First-principles data

With PBE+D3(BJ), we obtain for Pt3S2Se4 (C2/m) a unit cell dimension a of 11.51 Å, a unit-cell parameter b of 3.705 Å, a unit-cell parameter c of 8.017 Å, a ρ_calc of 9.389 g cm⁻³, an average nearest-neighbor distance ⟨d_NN⟩ of 2.465 Å and an angle β between the conventional lattice vectors a and c of 92.80 °.
With r²SCAN+rVV10, we obtain for the Fe(V) defect in A15 V3Si (Pm-3n) (on 1 of 24 sublattice sites) (remark: doubtful: it includes the strain energy of another functional's geometry) a ΔE_sub of 0.10 eV.
Calculations on ordered PbSe0.5Te0.5 (R-3m) with PBE yield a unit cell dimension a of 4.521 Å and a unit-cell parameter c of 22.25 Å.
With PBE+D3(BJ), we obtain for ordered W0.5Mo0.5Se2 (C2/m) a mean layer spacing of 6.376 Å.
Calculations on the N(i)^{×} defect in rutile-type RuO2 (in-plane strain: +1% biaxial, plane: (001), cell size: 24 atoms, μ_Ru at the Ru-rich limit) with PBEsol yield an E_f of 3.49 eV.
Calculations on the In-Sn-Pb compound In4SnPb3 (I-42m) with PBEsol yield a cell volume per atom of 28.3 Å^3/atom.
Calculations on the (100) facet of ordered PdGe0.5Si0.5 (Pmn21) (slab thickness = 5.2 Å) with PBEsol yield a surface formation energy of 1.40 J m-2.
With PBEsol, we obtain for the (100) facet of In2NP (Pmn21) (slab thickness = 3.8 Å) a surface formation energy of 0.66 J m-2.
Experiment gives AgCl (Fm-3m) an electron affinity of 3 eV. With PBE, we obtain for the (001) facet of B1 AgCl (slab thickness = 11.2 Å) an electron affinity (EA) of 4.50 eV.
When BP (F-43m) is measured, the volume is 11.68 Å³/atom (diffraction). Calculations on c-BP with LAK yield a cell volume per atom of 11.8 Å^3/atom.
With PET-OMAD-S (machine-learned potential), we obtain for the Ga(Ge) defect in GeSb2Se2Te2 (R3m) (on 1 of 4 sublattice sites) (remark: doubtful: it includes the strain energy of another functional's geometry) a ΔE_sub of -0.14 eV.
Calculations on the (010) facet of Nb-W compound NbW (Cmmm) (slab thickness = 13.5 Å) with r²SCAN+SOC yield a surface formation energy of 2.82 J m-2.
As measured, SiO2 (amorphous) has an electron affinity of 0.9 eV (300 K, approximate). With PBE, we obtain for the (110) facet of orthorhombic tridymite (SiO2) (C2221) (slab thickness = 4.4 Å) an electron affinity (EA) of 2.94 eV.
With PBEsol, we obtain for AlInGa2Sb4 (Cm) an average nearest-neighbor distance around In (CN = 4) of 2.789 Å and an average nearest-neighbor distance around Al (CN = 4) of 2.673 Å.
Calculations on the Co-Cu compound CoCu2 (C2/m) with PBEsol yield an electronic DOS in a window of about ±0.2 eV centered on the Fermi energy of 0.946 states/eV per atom, a spin polarization ratio near the Fermi energy of -63.08 % and a highest spin magnetic moment among all atomic sites of 1.514 μB.
With r²SCAN, we obtain for the Hg(Ga) defect (site 1 of 4) in indium gallium aluminum arsenide (InGa2AlAs4) (R3m) (on 1 of 12 sublattice sites) a ΔE_sub of 1.66 eV.